When tetragonal Ge1 Si9 in I4̄m2 is calculated with DFT (LDA), the calculated energy gap is 0.5 eV.

We ran MACE-MPA-0 (machine-learned potential) on trigonal Ge1 Si2 in P3m1 and found that its average volume per atom is 21 Å3/atom.

We ran AM05 on triclinic Ba₃SrMo₄O₁₆ (barium strontium molybdenum oxide) in P1 (under biaxial strain of +0.75% in the (010) plane) and found that its calculated direct band gap is 3.898 eV.

When trigonal As1 I1 Mg1 Zn1 in P3m1 is calculated with PET-MAD-S 1.6+D3(BJ) (machine-learned potential), the average volume per atom is 28 Å3/atom.

We ran rVV10 on trigonal Au1 Ga1 Sb2 Te5 in P3m1 and found that its lattice parameter a is 4.333 Å, its unit-cell parameter c is 16.76 Å, its density is 6.996 g/cc and its mean nearest-neighbor separation is 3.015 Å.

When rhombohedral Cd₂BiTaO₆ (cadmium bismuth tantalum oxide) in R3̄ (under biaxial strain of -3% in the (0001) plane, other dimensions fixed) is calculated with LAK, the calculated energy gap is 2.6 eV.

When cubic InAlO₃ (indium aluminum oxide) in Pm3̄m is calculated with DFT-PBEsol, the DOS within ~0.2 eV of E_F is 0.231 states/eV per atom.

When cubic Ba₂ZrSnO₆ (barium zirconium tin oxide) in Fm3̄m is calculated with DFT (r2SCAN) (remark: doubtful: two programs disagree under PBEsol), the lowest zone-center optical phonon frequency (negative if imaginary) is 82.32 cm-1.

When monoclinic TlInBi₂F₈ (thallium indium bismuth fluoride) in Cm (ε_[100] = +1%, uniaxial) is calculated with DFT-PBE, the average volume per atom is 22 Å3/atom.

We ran MEAM (force field) on orthorhombic intermetallic MnNi in Amm2 (ε_[010] = +3%, uniaxial) and found that its energy relative to the unstrained structure is 5.074 meV/atom and its uniaxial stress (+ tensile, − compressive) is 4.335 GPa.

When Y2BiSbO7 in Imma (+1.8% shear strain between [001] and [010]) is calculated with CHGNet 0.3.0 (machine-learned potential), the energy relative to the unstrained structure is 1.122 meV/atom and the shear stress σ_s is 1.389 GPa.

We ran DFT (LDA) on hexagonal intermetallic SrLa in P6̄m2 and found that its DOS within ~0.2 eV of E_F is 1.674 states/eV per atom, its mean Fermi velocity ⟨v_F⟩ is 2.346 10⁵ m/s and its relative energy vs. the Cmmm polymorph is -24.22 meV/atom.

We ran DFT-PBEsol on trigonal Na₃LiS₄ (sodium lithium sulfide) in P3̄m1 (remark: doubtful) and found that its static dielectric constant κ is 10.

We ran DFT (r2SCAN) on a 2D form of C2 Co1 N2 S2 (+6% in-plane uniaxial strain perpendicular to the shortest lattice vector) (remark: doubtful) and found that its energy relative to the unstrained structure is 24.20 meV/atom and its uniaxial stress as force per unit width (positive for tension) is 4.799 N/m.

We ran PET-MAD-S 1.6 (machine-learned potential) on a 2D form of CaPb₃I₈ (calcium lead iodide) (+1.5% in-plane biaxial strain) and found that its energy relative to the unstrained structure is 1.666 meV/atom and its mean normal membrane stress (tension positive) is 0.281 N/m.

When orthorhombic FeIrP (iron iridium phosphide) in Amm2 is calculated with TPSS, the DOS within ~0.2 eV of E_F is 0.254 states/eV per atom, the DOS spin polarization near E_F is -46.87 % and the maximum local spin moment is 2.401 μB.

We ran RPBE on body-centered cubic elemental ruthenium and found that its average volume per atom is 14 Å3/atom. Experiment gives Ru (P63/mmc) a volume of 13.55 Å³/atom (diffraction).

We ran GLLB-SC on NaCO2 in P21/c (remark: doubtful: the differences between the cells may be largely numerical noise or rounding) and found that its harmonic mean of the directional hole effective masses is 3.241 m₀.

When Mg2Zn3O5 in Imm2 (-2% uniaxial strain along [100]) is calculated with rigid-ion Morse (force field), the average volume per atom is 12 Å3/atom.

When tetragonal Cr2 Ge1 O6 Pb1 in P4mm (using the PbTi₂GeO₆ cell parameters) is calculated with LAK, the magnetization M is 0.4 Bohr magnetons per atom.

We ran rev-vdW-DF2 on monoclinic Cd8 S2 Se5 Te1 in Pm and found that its enthalpy of formation is -0.5 eV/atom.

When tetragonal Sn₅MgO₆ (tin magnesium oxide) in P4mm is calculated with PBE+D3(BJ), the average volume per atom is 17 Å3/atom.

When monoclinic Cd₃Al₂SnO₈ (cadmium aluminum tin oxide) in Cm is calculated with DFT-PBEsol, the calculated direct band gap is 0.947 eV.

When hexagonal Cl1 Cs6 I1 O2 in P6̄m2 is calculated with DFT-PBE, the enthalpy of formation is -1.3 eV/atom.

When rhombohedral O6 Si1 Sn1 Zn2 in R3 is calculated with DFT-PBEsol, the average volume per atom is 10 Å3/atom.

When orthorhombic VNbSe₄ (vanadium niobium selenide) in Cmmm (under biaxial strain of -1% in the (001) plane) is calculated with DFT-PBE, the magnetization M is 0.1 Bohr magnetons per atom.

We ran DFT-PBEsol on rhombohedral intermetallic Fe₂Ni₅ in R3̄m and found that its enthalpy of formation is 0.0 eV/atom.

When rutile (titanium(IV) oxide) is calculated with DFT-PBEsol, the harmonic mean of the directional hole effective masses is 2.925 m₀. In the lab, TiO2 (anatase, I41/amd) shows a hole mass of 0.8 m_e (298 K).

When HfMoN2 in Pmm2 (on the lattice of WMoN2) is calculated with DFT-PBEsol, the mean nearest-neighbor separation is 2.158 Å and the average distance from the Hf site to its 6 nearest neighbors is 2.195 Å.

When In in Im-3m is calculated with DFT-PBEsol, the DOS within ~0.2 eV of E_F is 0.465 states/eV per atom and the mean Fermi velocity ⟨v_F⟩ is 14.97 10⁵ m/s.

When a 2D form of AlS (aluminium monosulfide) is calculated with PET-OMat-S (machine-learned potential), the average in-plane Young's modulus Y_2D is 35.49 N/m.

When Mn4O3F9 in C2 is calculated with PBE+U, the enthalpy of formation is -2.3 eV/atom.